Simulation summary

formula & space group & method & result & experiment \\
\hline
CsVF$_3$ (cesium vanadium fluoride) & No. 221 & r2SCAN+U & density-of-states mass of conduction electrons 5.1 m_e; conduction band effective density of states N$_c$ at 300 K 2.9e+20 cm^-3; energy of the next same-spin conduction band above the lowest conduction band 0.00 eV; hole mass 21 m_e; hole DOS effective mass 45 m_e; N$_v$ at 300 K 7.5e+21 cm^-3 & - \\
Na$_2$Cs$_2$B$_{10}$O$_{17}$ & No. 15 & r2SCAN shifted to the HSE06 gap & direct absorption onset at α = 1 μm⁻¹ 7.41 eV; theoretical absorption onset energy minus bandgap 0.95 eV; direct absorption onset at α = 10 μm⁻¹ 8.26 eV; α$_{dir}$(589 nm) 0.00 per μm; η$_{max}$ of an ideal 0.5 μm thick solar cell (direct transitions only) 0.0 % & - \\
TaVMo$_6$ intermetallic & No. 65 & DFT (r2SCAN) & partial DOS of Ta 5d states at E$_F$ per eV and Ta atom 0.24; partial DOS of V 3d states at E$_F$ per eV and V atom 0.42; partial DOS of Mo 4d states at E$_F$ per eV and Mo atom 0.37 & - \\
K$_2$PbMnBr$_6$ (potassium lead manganese bromide) & No. 148 & r2SCAN+U+rVV10 shifted to the HSE06 gap & static refractive index n(0) 1.93; electronic part of the relative permittivity (ε$_{el}$) 3.73; n at 589 nm 2.00; birefringence Δn at long wavelengths 0.042; birefringence value (Δn) at λ = 589 nm 0.047; constringence 17 & - \\
β-AuTi$_3$ & - & DFT (r2SCAN) & avg. Bader charge (Ti) 0.84 e; avg. Bader charge (Au) -2.53 e & - \\
Mg$_2$In$_5$ intermetallic & No. 15 & DFT (r2SCAN) & reflectance (λ = 450 nm) 91 %; reflectance (λ = 550 nm) 91 %; reflectance (λ = 633 nm) 91 %; reflectance (λ = 650 nm) 91 % & - \\
U$_2$Al$_3$C$_4$ (uranium aluminum carbide) & No. 194 & DFT (r2SCAN) & ε′(633 nm) 11; imaginary part of the dielectric function at 633 nm 9.9 & - \\
Pd$_4$Pt$_2$In intermetallic & No. 12 & DFT (r2SCAN) & ε′(633 nm) -15; imaginary part of the dielectric function at 633 nm 20 & - \\
Na4Pm3YS8 & R-3m & DFT (r2SCAN) & CBM effective mass 0.64 m_e & - \\
HoNi2B2C & I4/mmm & DFT (r2SCAN) & unsigned quadrupole coupling constant (QCC) of B 1.24 MHz; highest nuclear quadrupole resonance frequency of boron 0.622 MHz; V$_{zz}$ at the C nucleus -1.71 ×10²¹ V/m²; η of the EFG at C 0.00 & - \\
Zr$_3$TiZn$_8$ intermetallic & No. 156 & DFT (r2SCAN) & electronic density of states at the Fermi level N(E$_F$) 0.47 per eV per atom & - \\
K$_3$Ga$_2$P$_3$O$_{12}$ & No. 33 & DFT (r2SCAN) & volume per atom 15.6 Å³ per atom & volume 15.47 Å³/atom (293 K, diffraction) \\
Sc$_6$PdTe$_2$ (scandium palladium telluride) & No. 189 & DFT (r2SCAN) & average Bader volume of Sc 14.7 Å^3; average Bader volume of Pd 37.1 Å^3; average Bader volume of Te 37.4 Å^3 & - \\
C$_{11}$H$_{11}$NOS$_2$ & No. 2 & r2SCAN+rVV10 & CBM effective mass 3.80 m_e & - \\
Cu$_3$Se$_2$O$_6$Cl$_2$ & No. 12 & r2SCAN+U+rVV10 & energy above hull (E$_{hull}$) 6 meV/atom; ρ$_{calc}$ 4.41 g cm⁻³ & - \\
TiPdSi (titanium palladium silicide) & No. 62 & DFT (r2SCAN) & avg. Bader charge (Ti) 1.43 e; avg. Bader charge (Pd) -1.04 e; avg. Bader charge (Si) -0.39 e & - \\
NbFeRuPt intermetallic & No. 47 & DFT (r2SCAN) & ε′(633 nm) 12; imaginary part of the dielectric function at 633 nm 41 & - \\
Sc$_6$PtGa$_5$ intermetallic & No. 65 & DFT (r2SCAN) & formation enthalpy -0.74 eV per atom & - \\
9R-MnBaO$_3$ & - & r2SCAN+U & density-of-states mass of conduction electrons 15 m_e; conduction band effective density of states N$_c$ at 300 K 1.4e+21 cm^-3; energy of the next same-spin conduction band above the lowest conduction band 0.00 eV; hole mass 3.2 m_e; hole DOS effective mass 2.7 m_e; N$_v$ at 300 K 1.1e+20 cm^-3 & - \\
Y$_4$Te$_4$O$_{26}$S$_4$ & No. 2 & DFT (r2SCAN) & band gap pressure coefficient -128 meV/GPa; theoretical V(dE_g/dV) 2.67 eV; theoretical hydrostatic deformation potential of the lowest direct gap (dE/d ln V) 2.65 eV; B 21.0 GPa & - \\
LaTlP$_2$S$_6$ & No. 14 & r2SCAN+rVV10 & energy above hull (E$_{hull}$) 0.0 meV/atom; cohesive energy 4.22 eV per atom; ρ$_{calc}$ 4.13 g cm⁻³; formation energy with SOC -0.991 eV per atom & - \\
AsS$_2$ & No. 4 & r2SCAN+rVV10 & band gap pressure coefficient -85.2 meV/GPa; theoretical V(dE_g/dV) 1.51 eV; theoretical hydrostatic deformation potential of the lowest direct gap (dE/d ln V) 1.51 eV; B 17.7 GPa & - \\
CeRbGeS$_4$ & No. 11 & r2SCAN+rVV10 & magnetic moment per atom 0.00 μB/atom & - \\
Ba$_2$AuIn$_3$Ga$_4$ intermetallic & No. 115 & DFT (r2SCAN) & Ba 5p orbital occupancy per atom 5.9; occupied Ba 5p band centre relative to E$_F$ -13.78 eV; Au 5d orbital occupancy per atom 9.7; occupied Au 5d band centre relative to E$_F$ -4.49 eV; In 5s orbital occupancy per atom 1.1; occupied In 5s band centre relative to E$_F$ -5.88 eV & - \\